Computed values

YAlF6 in Fm-3m, biaxially strained by -3% in the (001) plane by BLYP → strain energy per atom 24.33 meV per atom, average in-plane stress (tensile positive) -8.539 GPa
LiPd5As in P4/mmm by OFR2 (remark: doubtful) → density of states N(E) averaged over approximately E_F ± 0.2 eV 0.459 states/eV per atom
MgGeN2 in P3m1 by LDA (VWN) → theoretical band gap E_g 0.26 eV; vs lab value: MgGeN2 (Pna21): band gap = 4.28 eV (film, optical transmittance)
TlNO3 in R3m by r²SCAN (remark: doubtful: it relaxed to a cell whose proportions differ from the given one's by over 8%) → elastic modulus C13 16.45 GPa, elastic modulus C33 15.29 GPa, elastic modulus C44 5.03 GPa, VRH Poisson's ratio 0.355, polycrystalline longitudinal elastic wave velocity v_l 2.303 km/s, shear sound speed (polycrystalline) 1.093 km/s
Hg4SSeTe2 in P3m1 by r²SCAN → volume per atom 31.6 Å³ per atom
ScIn2AlN4 in R-3m by PBEsol → electron effective mass m* 0.49 m0
MoVS3Te in P3m1 by r2SCAN+D3(BJ) (remark: without LO-TO splitting) → highest-frequency Γ mode without LO–TO splitting 456 cm⁻¹
MgAgAl4 in C2/m, +0.8% biaxial strain in the (001) plane by LDA (VWN) → density of states N(E) averaged over approximately E_F ± 0.2 eV 0.372 states/eV per atom
Ta3Mn in Cmmm by PBEsol+DMFT → theoretical band gap E_g 0.00 eV
KRbH2F4 in I422, pressurized to 2 GPa by PBEsol → lowest ω_opt(Γ) (< 0 if imaginary) 76.56 cm⁻¹, average electronic part of the relative permittivity 2.019, directionally averaged long-wavelength refractive index 1.421, optical birefringence (extraordinary minus ordinary) -0.018
ZrTi3N2 in Imma, at 8 GPa by PET-OMat-S (machine-learned potential) → lowest ω_opt(Γ) (< 0 if imaginary) -147.0 cm⁻¹
Sr3ZrAl2O9 in P-3m1 by MACE-MPA-0 (machine-learned potential) → volume per atom 12.4 Å³ per atom